KPS2 [P-3m1] was studied in hybrid DFT (HSE06), where its calculated minimum vertical band gap equals 1.978 eV and its 50th-percentile optical transition energy equals 4.177 eV.
CdGePAs [I212121] was studied in B3PW91, where its calculated minimum vertical band gap equals 1.323 eV.
Within DFT (r2SCAN), RbKMgH4 [I4mm] (at 20 GPa) is found to have a calculated minimum vertical band gap of 4.296 eV.
Within r2SCAN+D3(BJ), TiGe2O6 [P-31m] is found to have a calculated minimum vertical band gap of 2.934 eV.
CuPt-ordered InGaP2 [R3m] was studied in DFT (LDA), where its calculated minimum vertical band gap equals 0.689 eV. Measurements on InGaP2 (R3m) find a band gap of 1.85 eV (CuPt-ordered, 298 K, ordered alloy, smallest gap observed).
Within DFT (LDA), SrSiO3 [Pm-3m] (-2.4% uniaxial strain along [110]) is found to have a calculated minimum vertical band gap of 3.881 eV.
Within B1WC, AlInO₃ [P6₃/mmc, No. 194] is found to have a calculated minimum vertical band gap of 3.092 eV.
half-Heusler YPtSb (uniaxial strain ∥ [111]: -2.25%, transverse dimensions constant) was studied in hybrid DFT (HSE06), where its calculated minimum vertical band gap equals 0.857 eV. Experiment gives unstrained YPtSb (F-43m) a band gap of 0.16 eV (high-temperature resistivity).